Computed values

## wurtzite BN, uniaxially strained by +3% along [0001]
non-SCC DFTB (tight binding) results
calculated direct band gap: 7.328 eV
measured: BN (hexagonal (h-BN), P63/mmc): smallest direct gap = 6.45 eV (film, doped, 300 K, photocurrent excitation spectroscopy)

## LuScSi2O7 (C2), at 4 GPa
HSE06 results
calculated direct band gap: 6.781 eV

## In1 Lu2 N4 Sc1 (I-4m2), biaxially strained by -2.25% in the (110) plane
GGA-PBEsol results
calculated direct band gap: 0.364 eV

## I1 O4 Rb1 (F-43m), 3 GPa
PBE0 results
calculated direct band gap: 4.359 eV